First-principles data

- Cs3AgBr4 [Pm-3m, cubic]: DFT (PBEsol) (remark: doubtful: the cell and its end members may not have kept one structure) enthalpy of mixing ΔH_mix from the Fm-3m end members AgBr and CsBr 180.3 meV/atom
- MgMnSn [P4/nmm, tetragonal]: DFT (PBEsol) (remark: without LO-TO splitting) highest optical phonon frequency at Γ 258 cm-1
- zinc-blende HgSe [F-43m, cubic], uniaxial strain ε = -1.5% along [111]: r2SCAN meta-GGA (remark: without LO-TO splitting) highest optical phonon frequency at Γ 117 cm-1; vs observed: unstrained HgSe (F-43m): highest zone-centre phonon 132 cm⁻¹ (far-infrared reflectivity)
- GeSiO4 [Cmmm, orthorhombic]: r2SCAN meta-GGA bulk modulus B 281 GPa
- Y2Ir2Cu [Immm, orthorhombic], uniaxial strain ε = -4.5% along [010]: HSE06 hybrid DFT cell volume per atom 19.4 Å³ per atom
- CaOCl [C2/m]: rVV10 cell volume per atom 19.5 Å³ per atom
- stannite Cu2HgGeTe4 [I-42m, tetragonal]: r2SCAN meta-GGA cell volume per atom 28.7 Å³ per atom
- GdCuO2 [P63/mmc, hexagonal], -3% equibiaxial strain in (0001): r2SCAN meta-GGA highest spin magnetic moment among all atomic sites 6.906 μB, ΔE vs. the undeformed cell 17.61 meV/atom, direction-averaged in-plane stress σ_ip (positive for tension) -6.069 GPa
- AgPbP [R3m, rhombohedral]: SOGGA (remark: without LO-TO splitting) highest optical phonon frequency at Γ 379 cm-1
- YZrPd2Sb2 [P-3m1, trigonal]: MACE-MPA-0 (machine-learned potential) elastic stiffness constant C44 39.18 GPa, Hill-averaged Poisson ratio 0.339, v_L (polycrystal) 4.226 km/s, polycrystalline transverse sound velocity 2.086 km/s, Debye temperature from elastic constants 250.8 K
- Mg4SSe3 [Pm-3m, cubic], uniaxial strain ε = +0.8% along [110]: HSE06 hybrid DFT calculated E_gap 2.73 eV
- GaIn3As3Sb [P3m1, trigonal]: SevenNet-0+D3(BJ) (machine-learned potential) cell volume per atom 28.6 Å³ per atom
- LiCd2GaS4 [I-42m, tetragonal], -3% equibiaxial strain in (001): HSE06 hybrid DFT calculated E_gap 3.00 eV
- pyrite-type GeN2, at p = 20 GPa: DD-r2SCANH calculated E_gap 4.94 eV
- TiW4 [R-3m, rhombohedral], lattice parameters set to TiTa4 values: r2SCAN meta-GGA avg. NN distance r_NN 2.802 angstrom, avg. NN distance at the W site (8 neighbors) 2.845 angstrom
- Ge3Si7 [R3m, rhombohedral], -0.75% equibiaxial strain in (0001): DFT (PBEsol) ΔE vs. the undeformed cell 1.515 meV/atom, direction-averaged in-plane stress σ_ip (positive for tension) -1.576 GPa